First-principles data

Within r²SCAN, the (010) face of GeMoSi$_3$W (Amm2) (4.6 Å film) is found to have an avg. NN distance r$_{NN}$ of 2.523 Å, a separation of the film's two opposite outermost atomic planes of 2.955 Å and a shortest interatomic distance of 2.472 Å.
Pd substituting for Co in CoAgAl4 (R-3m) (1 in 4) was studied in r²SCAN, where its ΔE$_{sub}$ equals -1.22 eV.
The (100) face of E-phase NiSiTi (12.3 Å film) was studied in PET-OMat-S (machine-learned potential), where its surface energy equals 2.51 J m-2.
Al$_5$CoNiPt$_2$Ru (Amm2) was studied in PET-OMat-S (machine-learned potential), where its average volume per atom equals 13.3 Å³/atom.
Within r²SCAN+D3(BJ), a nanosheet of MoS$_3$Se$_3$W$_2$ (Cm) (1 layer) is found to have a calculated electronic band gap of 1.75 eV.
Co$_2$Mn (P$\bar{3}$m1) was studied in MEAM (force field), where its average volume per atom equals 11.4 Å³/atom.
As measured, Bi2Se3 (R-3m) has a volume of 28.38 Å³/atom (diffraction). Within LDA, alpha-Bi$_2$Se$_3$ is found to have an average volume per atom of 27.3 Å³/atom.
Within PBE, the (010) face of BaSe$_2$ (C2/c) (7.2 Å film) is found to have an E$_{vac}$ − E$_{VBM}$ of 3.50 eV.
Nitrogen replacing oxygen in CHfOSr (R3m) (1 in 7) was studied in PBE (remark: doubtful: the moment doesn't fit the electron count, so bands are partly filled on this k-mesh), where its calculated maximum bandgap in the neighbourhood of the Fermi energy equals 0.836 eV and its calculated energy separation between the highest filled and lowest empty states equals 0.000 eV.
The (311) face of fcc Cu (4.3 Å film) was studied in LDA, where its DOS near E$_F$ (about ±0.2 eV) equals 0.327 states/eV per atom.
Within RPBE, the (110) surface of BN (F-43m) (19.1 Å film) (remark: doubtful: it includes the strain energy of another functional's geometry) is found to have a surface energy of 2.85 J m-2.
When Ga2AlN3 (alloy, P63mc) is measured, the band gap is 4.09 eV (film, photoluminescence peak). Ga2AlN3 (Imm2) was studied in PBE, where its calculated maximum bandgap in the neighbourhood of the Fermi energy equals 2.501 eV and its calculated energy separation between the highest filled and lowest empty states equals 2.501 eV.
A slab model of the (110) surface of AgSc (about 10 Å thick, with Zn for the outermost Sc) was studied in RPBE, where its DOS near E$_F$ (about ±0.2 eV) equals 0.532 states/eV per atom.
In3PAs2 (P3m1) was studied in PET-OMAD-S (machine-learned potential), where its formation energy equals -0.19 eV per atom.
Within LDA, the (001) face of MnP-type CrP (5.9 Å film) (remark: doubtful) is found to have a DOS near E$_F$ (about ±0.2 eV) of 1.266 states/eV per atom.
Hg substituting for Ga (site 3 of 5) in Ga5PAs4 (R3m) (1 in 15) was studied in PBE, where its lattice parameter a equals 4.039 Å, its lattice parameter c equals 49.72 Å, its mean distance between the dopant and its 4 nearest neighbours equals 2.592 Å and its volume change per atom equals 1.319 %.
A nanosheet of Se$_3$Te$_3$Ti$_2$W was studied in PBEsol, where its DOS near E$_F$ (about ±0.4 eV) equals 0.722 states/eV per atom and its average in-plane Young's modulus of the sheet equals 59.15 N/m.
Within r²SCAN, a neutral tantalum-on-zirconium antisite in CuTaZr (I4mm) (27-atom cell, from the pure elements) is found to have a formation energy of 0.36 eV.
Within MACE-MPA-0 (machine-learned potential), C$_2$SiV (P3m1) is found to have a wavenumber of the lowest-lying optical phonon at the Brillouin zone centre (negative if imaginary) of 91.85 cm^-1.
Within PET-MAD-S 1.6 (machine-learned potential), substitutional silicon in rhombohedral Sb (1 in 32) is found to have a ΔE$_{sub}$ of 0.80 eV.
The (100) surface of alpha-KHF2 (I4/mcm) (11.2 Å film) was studied in PBE0@PBE, where its electron affinity (EA) equals 0.70 eV.
Within PBEsol, Ge$_2$Mg$_4$N$_8$SiSn (P1) is found to have a crystal density of 4.342 g cm⁻³, an avg. NN distance r$_{NN}$ of 1.891 Å, a lattice parameter a of 5.188 Å, a b-axis lattice constant of 5.556 Å, a lattice parameter c of 6.651 Å and an average distance between Si and its 4 nearest neighbours of 1.762 Å.
Within r²SCAN, Cs4HfZrIBr11 (Cm) is found to have a harmonic mean of the directional hole effective masses of 1.099 mₑ.
Within rSCAN, the (100) face of AsNb (I4$_1$md) (8.6 Å film) (remark: doubtful: it includes the strain energy of another functional's geometry) is found to have a surface energy of 2.44 J m-2.